Q: What does DFT-PBEsol give for rock-salt YSb (Fm-3m)?
A: The shear modulus G is 38 GPa and the Young's modulus (Y) is 95 GPa.

Q: What does r²SCAN+rVV10 give for Ti3ZnO (Cmcm)?
A: The ρ is 5.63 g/cm³, the formation energy ΔE_cp relative to the most competing phases is 1 meV atom⁻¹, the energy of cohesion is 5.19 eV atom⁻¹ and the Fermi-level density of states is 0.61 per eV per atom.

Q: What does G0W0 with the Bethe-Salpeter equation (from r²SCAN) give for Ag(SO2)(AsF6) (P2_1/c, #14)?
A: The calculated optical gap E_opt from G_0W_0 plus the Bethe-Salpeter equation is 3.62 eV, the lowest G₀W₀-BSE excitation energy at Q = 0 is 3.62 eV and the calculated exciton binding energy included in the optical gap is 2.87 eV.

Q: What does HSE06+D3 give for MgTeO4 (P2/c, #13)?
A: The cell volume per atom is 10.7 A^3/atom.

Measurements on CaMgSiO4 (Pnma) find a shear modulus of 55.2 GPa (monticellite (olivine), single crystal, 298 K, isotropic average).
Task: estimate the r²SCAN+rVV10 result for monticellite (CaMgSiO4) (Pnma, #62).
Answer: shear modulus G 60 GPa and Young's modulus (Y) 152 GPa

Task: estimate the r²SCAN with the RPA's correction result for a neutral Zn vacancy defect in ordered Mg0.75Zn0.25Se (P-43m, #215).
Answer: formation energy of a neutral Zn vacancy including the random phase approximation correction 4.80 eV

As measured, Ta (Im-3m) has a mean surface energy of 2.5 J/m² (solid at melting point).
Task: estimate the DFT-PBEsol result for the (201) surface of β-Ta (P42/mnm).
Answer: surface energy per unit area 2.87 J/m²

Q: What does r²SCAN+rVV10 give for rhodium vanadium telluride (Rh2VTe2) (Pnma, #62)?
A: The largest local moment is 1.38 Bohr magnetons, the saturation magnetisation μ_0M_s is 0.00 T, the modulus of the electron spin polarization P(E_F) is 0.00 % and the min(E_non-FM) − E_FM is -23 meV per magnetic atom.

Q: What does DFT-r2SCAN give for intermetallic Li3LaPd2(20-1) (C2/m, #12)?
A: The surface energy per unit area is 0.64 J/m².

Q: What does DFT-r2SCAN give for Ag2HgGeTe2S2 (C2, #5)?
A: The ρ is 6.10 g/cm³, the formation energy ΔE_cp relative to the most competing phases is 54 meV atom⁻¹ and the energy of cohesion is 2.75 eV atom⁻¹.

Task: estimate the DFT-r2SCAN result for Nd6P4Te (Cmcm, #63).
Answer: shear modulus G 37 GPa and Young's modulus (Y) 93 GPa

Task: estimate the r²SCAN+U+rVV10 result for Bi2CoO3(SO4) (Pbcm).
Answer: net spin moment 0.00 Bohr magnetons per atom

Q: What does DFT-r2SCAN give for cesium palladium telluride (CsPd2Te3) (P-3m1, #164)?
A: The ρ is 5.85 g/cm³, the formation energy ΔE_cp relative to the most competing phases is 7 meV atom⁻¹ and the energy of cohesion is 3.27 eV atom⁻¹.

Task: estimate the DFT-r2SCAN result for La3Sn (Pm-3m).
Answer: bulk modulus K 41 GPa

Task: estimate the a fit to the RPA's screening (on r²SCAN's bands) result for orthorhombic BiSbSe3 (Pnma, #62).
Answer: reciprocal screening length 1.19 Å⁻¹

Task: estimate the vdW-DF-cx result for calcium bismuth telluride (Ca3Bi2Te6) (R-3m, #166).
Answer: ρ 6.01 g/cm³ and formation energy ΔE_cp relative to the most competing phases 16 meV atom⁻¹

Q: What does DFT-r2SCAN give for C14 Laves phase UNi2(10-10)?
A: The work function φ is 3.29 eV.

Q: What does DFT-r2SCAN give for intermetallic Fe5CoGa2(010) (Pbam, #55)?
A: The work function φ is 4.31 eV.

Q: What does r²SCAN+rVV10 give for a (31-1) slab of barium copper cadmium sulfide (Ba2Cu2Cd2S5) (C2/m, #12)?
A: The surface energy per unit area is 0.62 J/m².

Q: What does DFT-r2SCAN give for ordered HgSe0.75S0.25 (P-4m2, #115)?
A: The ρ is 7.77 g/cm³, the formation energy ΔE_cp relative to the most competing phases is 15 meV atom⁻¹, the energy of cohesion is 1.79 eV atom⁻¹ and the Fermi-level density of states is 0.01 per eV per atom.

Task: estimate the DFT-r2SCAN result for barium aluminum nitride (Ba3Al3N5) (P-1, #2).
Answer: energy of the self-trapped hole level above the valence band maximum 1.01 eV and hole self-trapping energy 0.297 eV

Q: What does r²SCAN+rVV10 give for intermetallic SrIrBe (P4/nmm, #129)?
A: The bulk modulus K is 34 GPa.

Q: What does DFT-r2SCAN give for iron lead silicide (Fe6PbSi) (P4/mmm, #123)?
A: The largest local moment is 2.79 Bohr magnetons, the saturation magnetisation μ_0M_s is 1.74 T, the modulus of the electron spin polarization P(E_F) is 31 % and the min(E_non-FM) − E_FM is 120 meV per magnetic atom.

Task: estimate the DFT-r2SCAN result for Fe2Zn5 (R-3m).
Answer: surface energy weighted by Wulff facet area fractions 0.53 J/m², fraction of the Wulff shape covered by the predominant {hkl} family 61 %, equilibrium morphology flatness 3.086, elongation of the crystal's equilibrium form 1, equilibrium crystal shape (ECS) sphericity Ψ 0.72 and E_form (5 nm NP) 0.140 eV atom⁻¹

Q: What does RPA, on RPBE's structures give for the (001) surface of SrZnAl (C2/m) (sites: 1)?
A: The N adsorption energy (RPA) is -1.12 eV.

Q: What does DFT-r2SCAN give for Rb2MgZnF6 (Fm-3m)?
A: The net spin moment is 0.00 Bohr magnetons per atom.

Q: What does DFT-HSE06 give for SiTe8S7O32 (P1, #1)?
A: The net spin moment is 0.00 Bohr magnetons per atom.

Q: What does DD-RSH-CAM with spin-orbit coupling give for Mg2CdTe3 (Cc)?
A: The calculated band-gap energy is 2.95 eV.

Experimentally, RbVO3 (Pbcm) has a volume of 17.18 Å³/atom (diffraction).
Q: What does r²SCAN+rVV10 give for rubidium vanadium oxide (RbVO3) (Pbcm, #57)?
A: The cell volume per atom is 16.6 A^3/atom.

Task: estimate the DFT-r2SCAN result for a (11-1) slab of silver gallium telluride (Ag2GaTe3) (Cc, #9).
Answer: surface energy per unit area 0.29 J/m²

Task: estimate the DFT-r2SCAN result for a (170) slab of lanthanum nickel silicide (LaNi2Si) (Cmcm, #63) (treated as non-magnetic).
Answer: work function φ 3.52 eV

Task: estimate the DFT-PBEsol result for Sc2TiPt3 (Immm).
Answer: net spin moment 0.00 Bohr magnetons per atom